DFT results

Task: estimate the DFT-LDA result for Ir3In4 (space group R-3m).
Answer: N(E) within ~0.2 eV of EF 0.466 states/eV per atom

Q: What does AM05 give for orthorhombic NiPtRhOs (space group Pmmm) (under biaxial strain of +3.6% in the (010) plane)?
A: The N(E) within ~0.2 eV of EF is 1.655 states/eV per atom and the Fermi velocity averaged over the Fermi surface is 2.674 10⁵ m/s.

Task: estimate the HSE06+D3(BJ) result for TaS2 (space group R-3m) (+2.25% shear strain between [11-20] and [0001]).
Answer: N(E) within ~0.2 eV of EF 0.383 states/eV per atom and Fermi velocity averaged over the Fermi surface 6.793 10⁵ m/s

Task: estimate the vdW-DF-cx result for orthorhombic RuOCl2 (space group Immm) (at 6 GPa).
Answer: N(E) within ~0.2 eV of EF 0.244 states/eV per atom and Fermi velocity averaged over the Fermi surface 7.188 10⁵ m/s

Task: estimate the DFT (PBEsol) result for orthorhombic Al3Ni3PtCo (space group Amm2) (under biaxial strain of +1.5% in the (010) plane).
Answer: N(E) within ~0.2 eV of EF 0.643 states/eV per atom, strain energy 5.877 meV per atom and average in-plane normal stress (+ tensile, − compressive) 5.101 GPa

Q: What does LAK give for cubic MoCl3 (space group Pm-3m) (remark: doubtful: a missing or small moment may come from starting with too little spin, or none)?
A: The N(E) within ~0.2 eV of EF is 1.281 states/eV per atom and the Fermi velocity averaged over the Fermi surface is 3.170 10⁵ m/s.

Task: estimate the r2SCAN+rVV10 result for tetragonal Ni2TiW5 (space group P-4m2).
Answer: N(E) within ~0.2 eV of EF 1.117 states/eV per atom

Task: estimate the SOGGA result for hexagonal SnAl3IrY3Ge (space group P-6) (uniaxial strain ∥ [11-20]: +1.5%).
Answer: N(E) within ~0.2 eV of EF 0.270 states/eV per atom

Q: What does DFT (r2SCAN) give for cubic InCo4U (space group F-43m) (remark: doubtful)?
A: The N(E) within ~0.2 eV of EF is 1.165 states/eV per atom, the spin polarization near EF is -48.87 % and the maximum local spin moment is 2.329 μB.

Q: What does WC give for Ag3Pd3Sn2 (space group R3m) (+2.25% shear strain between [0001] and [1-100])?
A: The N(E) within ~0.2 eV of EF is 0.329 states/eV per atom, the strain energy is 0.763 meV per atom and the shear stress is 0.655 GPa.

Task: estimate the DFT (PBEsol) result for rhombohedral Pb4AgAu3 (space group R3m).
Answer: N(E) within ~0.2 eV of EF 0.410 states/eV per atom

Q: What does r2SCAN+SOC give for tetragonal Ga3Au5 (space group P4/mmm)?
A: The N(E) within ~0.2 eV of EF is 0.306 states/eV per atom.

Q: What does SCAN give for HfTa6Nb2 (space group P-3m1)?
A: The N(E) within ~0.2 eV of EF is 1.304 states/eV per atom.

Task: estimate the DFT-LDA result for hexagonal TaV5 (space group P-62m).
Answer: N(E) within ~0.2 eV of EF 1.655 states/eV per atom

Task: estimate the DFT (PBEsol) result for monoclinic Ni5PtCoPd3 (space group Pm).
Answer: N(E) within ~0.2 eV of EF 1.391 states/eV per atom, spin polarization near EF -68.61 % and maximum local spin moment 1.969 μB

Q: What does r2SCAN+rVV10 give for monoclinic Nb2PdS6 (space group C2/m) (at 2 GPa)?
A: The N(E) within ~0.2 eV of EF is 0.145 states/eV per atom.

Q: What does DFT (PBEsol) give for orthorhombic RuMn4Ge (space group Cmmm) (remark: doubtful)?
A: The N(E) within ~0.2 eV of EF is 1.151 states/eV per atom, the spin polarization near EF is -5.65 % and the maximum local spin moment is 2.140 μB.

Task: estimate the OFR2 result for cubic PbPt7 (space group Fm-3m) (at the lattice parameters of Pt7Ge).
Answer: N(E) within ~0.2 eV of EF 1.048 states/eV per atom

Task: estimate the DFT (PBEsol) result for cubic perovskite NbBaO3 (under biaxial strain of -1% in the (110) plane).
Answer: N(E) within ~0.2 eV of EF 0.239 states/eV per atom, strain energy 2.891 meV per atom and average in-plane normal stress (+ tensile, − compressive) -3.312 GPa

Q: What does HSE03 give for monoclinic Ni7Fe3 (space group C2/m) (under biaxial strain of +3% in the (001) plane)?
A: The N(E) within ~0.2 eV of EF is 0.229 states/eV per atom, the spin polarization near EF is 2.82 % and the maximum local spin moment is 3.505 μB.

Q: What does DFT (r2SCAN) give for tetragonal CuRu2Hf (space group P4/mmm) (at 4 GPa)?
A: The N(E) within ~0.2 eV of EF is 1.036 states/eV per atom and the Fermi velocity averaged over the Fermi surface is 3.621 10⁵ m/s.

Q: What does mBEEF give for hcp Fe (space group P63/mmc) (+3.6% shear strain between [11-20] and [1-100])?
A: The N(E) within ~0.2 eV of EF is 1.144 states/eV per atom, the Fermi velocity averaged over the Fermi surface is 3.725 10⁵ m/s, the strain energy is 7.602 meV per atom and the shear stress is 7.222 GPa.

Task: estimate the DFT (PBEsol) result for monoclinic Ni2CoFeB4 (space group Pm) (uniaxial strain ∥ [100]: -1.5%).
Answer: N(E) within ~0.2 eV of EF 0.412 states/eV per atom, strain energy 2.117 meV per atom and uniaxial stress (tension positive) -5.985 GPa

Task: estimate the DFT (PBEsol) result for tetragonal AlZn2O4 (space group I4/mmm).
Answer: N(E) within ~0.2 eV of EF 0.731 states/eV per atom

Task: estimate the DFT (PBEsol) result for orthorhombic Pd3Pt3Zr2 (space group Pmmm).
Answer: N(E) within ~0.2 eV of EF 0.172 states/eV per atom

Q: What does hybrid DFT (HSE06) give for monoclinic SnHgAs2 (space group Cm)?
A: The N(E) within ~0.2 eV of EF is 0.118 states/eV per atom.

Q: What does PBEsol+SOC give for hexagonal Ni5Si (space group P-62m)?
A: The N(E) within ~0.2 eV of EF is 1.227 states/eV per atom.

Q: What does DFT (PBEsol) give for Ni3In2Te2 (space group C2/m) (on the lattice of Ni3Bi2Te2)?
A: The N(E) within ~0.2 eV of EF is 0.575 states/eV per atom.

Q: What does v2-sregTM give for hexagonal MnTiAs (space group P-62m) (uud state) (remark: doubtful: the average over energy may be far from the value at the Fermi level itself, and can even change the other way)?
A: The N(E) within ~0.2 eV of EF is 0.571 states/eV per atom.

Experimentally, AlMnGe (P4/nmm) has an ordered moment of 1.4 μB (powder, for Mn, neutron diffraction).
Q: What does HISS give for Cu2Sb-type AlMnGe?
A: The N(E) within ~0.2 eV of EF is 0.286 states/eV per atom, the spin polarization near EF is -48.27 % and the maximum local spin moment is 3.559 μB.

Q: What does vdW-DF-cx give for Ca3LaSe4 (space group Cmmm) (-2.25% uniaxial strain along [010])?
A: The N(E) within ~0.2 eV of EF is 0.276 states/eV per atom.

Task: estimate the DFT (r2SCAN) result for monoclinic BiFeCa2O6 (space group C2/m) (remark: not the ground state).
Answer: N(E) within ~0.2 eV of EF 0.034 states/eV per atom, spin polarization near EF 63.78 % and maximum local spin moment 4.067 μB